DFT results

La2ONCl (C2/m)
functional: r²SCAN shifted to the HSE06 gap
long-wavelength refractive index: 2.11
electronic part of the relative permittivity (εel): 4.43
index of refraction at 589 nm: 2.18
Δn(λ → ∞): 0.162
birefringence Δn at 589 nm: 0.179
Abbe number Vd: 20

Rb2ZnPt2O6 (C2/m)
functional: r²SCAN shifted to the HSE06 gap
long-wavelength refractive index: 2.13
electronic part of the relative permittivity (εel): 4.54
index of refraction at 589 nm: 2.21
Δn(λ → ∞): 0.275
birefringence Δn at 589 nm: 0.320
Abbe number Vd: 19

SrZn2P2 (P-3m1)
functional: r²SCAN shifted to the HSE06 gap
long-wavelength refractive index: 2.99
electronic part of the relative permittivity (εel): 8.95
index of refraction at 589 nm: 3.39
Δn(λ → ∞): 0.020
birefringence Δn at 589 nm: 0.002
photon energy hν at the 1 per micron onset of direct absorption: 2.48 eV

Hf7TiO16 (P1)
functional: r²SCAN shifted to the HSE06 gap
long-wavelength refractive index: 2.13
electronic part of the relative permittivity (εel): 4.53
index of refraction at 589 nm: 2.17
Δn(λ → ∞): 0.062
birefringence Δn at 589 nm: 0.066
Abbe number Vd: 41

NaZn2(SeO3)2(OH) (Pnma)
functional: r²SCAN shifted to the HSE06 gap
long-wavelength refractive index: 1.78
electronic part of the relative permittivity (εel): 3.17
index of refraction at 589 nm: 1.81
Δn(λ → ∞): 0.054
birefringence Δn at 589 nm: 0.058
Abbe number Vd: 41

GaSb (R-3m)
functional: r²SCAN+rVV10 shifted to the HSE06 gap
long-wavelength refractive index: 3.94
electronic part of the relative permittivity (εel): 15.6
index of refraction at 589 nm: 4.71
Δn(λ → ∞): 0.428
birefringence Δn at 589 nm: 0.422
photon energy hν at the 1 per micron onset of direct absorption: 0.88 eV
lab value: GaSb (F-43m): electronic permittivity 14.4 (table mostly at 300 K); GaSb (zincblende, F-43m): refractive index 3.82 (298 K)

K3Na(SO3)2 (P-3m1)
functional: r²SCAN shifted to the HSE06 gap
long-wavelength refractive index: 1.59
electronic part of the relative permittivity (εel): 2.54
index of refraction at 589 nm: 1.61
Δn(λ → ∞): 0.070
birefringence Δn at 589 nm: 0.073
Abbe number Vd: 52

Ba2MnUO6 (Fm-3m)
functional: r²SCAN+U shifted to the HSE06 gap
long-wavelength refractive index: 2.14
electronic part of the relative permittivity (εel): 4.56
index of refraction at 589 nm: 2.22
photon energy hν at the 1 per micron onset of direct absorption: 3.15 eV
calculated excess of the optical onset over the energy gap: 0.84 eV
photon energy hν at the 10 per micron onset of direct absorption: 3.87 eV

Li2UMo2O10 (P-1)
functional: r²SCAN shifted to the HSE06 gap + SOC
long-wavelength refractive index: 1.88
electronic part of the relative permittivity (εel): 3.53
index of refraction at 589 nm: 1.92
Δn(λ → ∞): 0.062
birefringence Δn at 589 nm: 0.066
Abbe number Vd: 31

CdSb-type ZnSb
functional: r²SCAN shifted to the HSE06 gap
long-wavelength refractive index: 4.42
electronic part of the relative permittivity (εel): 19.6
index of refraction at 589 nm: 6.19
Δn(λ → ∞): 0.414
birefringence Δn at 589 nm: 2.283
photon energy hν at the 1 per micron onset of direct absorption: 1.06 eV
lab value: refractive index 4.3 (single crystal, along c, polarised mid-infrared interference fringes)

Tl2SrPu3O12 (C2/m)
functional: r²SCAN shifted to the HSE06 gap
long-wavelength refractive index: 2.27
electronic part of the relative permittivity (εel): 5.13
index of refraction at 589 nm: 2.44
Δn(λ → ∞): 0.060
birefringence Δn at 589 nm: 0.155
photon energy hν at the 1 per micron onset of direct absorption: 2.55 eV

CoSO4 (I-4)
functional: r²SCAN+U shifted to the HSE06 gap
long-wavelength refractive index: 1.56
electronic part of the relative permittivity (εel): 2.42
index of refraction at 589 nm: 1.57
Δn(λ → ∞): 0.006
birefringence Δn at 589 nm: 0.006
Abbe number Vd: 55

Na2Cr2O7 (P-1)
functional: r²SCAN shifted to the HSE06 gap
long-wavelength refractive index: 1.95
electronic part of the relative permittivity (εel): 3.82
index of refraction at 589 nm: 2.03
Δn(λ → ∞): 0.120
birefringence Δn at 589 nm: 0.126
Abbe number Vd: 17

CsRbGeSe3 (C2/m)
functional: r²SCAN+rVV10 shifted to the HSE06 gap
long-wavelength refractive index: 2.08
electronic part of the relative permittivity (εel): 4.32
index of refraction at 589 nm: 2.19
Δn(λ → ∞): 0.131
birefringence Δn at 589 nm: 0.156
photon energy hν at the 1 per micron onset of direct absorption: 2.83 eV

attakolite (CaMnAl4SiO3(PO4)3(OH)5)
functional: r²SCAN+U shifted to the HSE06 gap
long-wavelength refractive index: 1.65
electronic part of the relative permittivity (εel): 2.71
index of refraction at 589 nm: 1.66
Δn(λ → ∞): 0.017
birefringence Δn at 589 nm: 0.017
Abbe number Vd: 83

Dy2TmN3 (P-3m1)
functional: r²SCAN shifted to the HSE06 gap
long-wavelength refractive index: 3.03
electronic part of the relative permittivity (εel): 9.21
index of refraction at 589 nm: 2.97
Δn(λ → ∞): 0.003
birefringence Δn at 589 nm: 0.009
photon energy hν at the 1 per micron onset of direct absorption: 1.35 eV

double perovskite Ca2AlTaO6
functional: r²SCAN shifted to the HSE06 gap
long-wavelength refractive index: 1.97
electronic part of the relative permittivity (εel): 3.87
index of refraction at 589 nm: 2.00
Δn(λ → ∞): 0.011
birefringence Δn at 589 nm: 0.011
Abbe number Vd: 40

KNaAgCl3 (P21/m)
functional: r²SCAN+rVV10 shifted to the HSE06 gap
long-wavelength refractive index: 1.69
electronic part of the relative permittivity (εel): 2.86
index of refraction at 589 nm: 1.72
Δn(λ → ∞): 0.021
birefringence Δn at 589 nm: 0.023
Abbe number Vd: 35

CuAl5Se8 (P-42m)
functional: r²SCAN shifted to the HSE06 gap
long-wavelength refractive index: 2.40
electronic part of the relative permittivity (εel): 5.74
index of refraction at 589 nm: 2.53
Δn(λ → ∞): 0.061
birefringence Δn at 589 nm: 0.082
photon energy hν at the 1 per micron onset of direct absorption: 2.63 eV

Ra2AmF8 (C2/m)
functional: r²SCAN shifted to the HSE06 gap
long-wavelength refractive index: 1.62
electronic part of the relative permittivity (εel): 2.62
index of refraction at 589 nm: 1.63
Δn(λ → ∞): 0.040
birefringence Δn at 589 nm: 0.043
Abbe number Vd: 52

TlGdSeS (R3m)
functional: r²SCAN+rVV10 shifted to the HSE06 gap
long-wavelength refractive index: 2.67
electronic part of the relative permittivity (εel): 7.15
index of refraction at 589 nm: 2.90
Δn(λ → ∞): 0.062
birefringence Δn at 589 nm: 0.073
photon energy hν at the 1 per micron onset of direct absorption: 2.93 eV

Na3Gd(BO3)2 (P21/c)
functional: r²SCAN shifted to the HSE06 gap
long-wavelength refractive index: 1.65
electronic part of the relative permittivity (εel): 2.72
index of refraction at 589 nm: 1.67
Δn(λ → ∞): 0.022
birefringence Δn at 589 nm: 0.023
Abbe number Vd: 55

C4H6N2O4 (P-1)
functional: r²SCAN+rVV10 shifted to the HSE06 gap
long-wavelength refractive index: 1.64
electronic part of the relative permittivity (εel): 2.69
index of refraction at 589 nm: 1.66
Δn(λ → ∞): 0.352
birefringence Δn at 589 nm: 0.375
Abbe number Vd: 43

SrB2S4 (R-3)
functional: r²SCAN shifted to the HSE06 gap
long-wavelength refractive index: 2.10
electronic part of the relative permittivity (εel): 4.42
index of refraction at 589 nm: 2.19
Δn(λ → ∞): 0.376
birefringence Δn at 589 nm: 0.438
Abbe number Vd: 16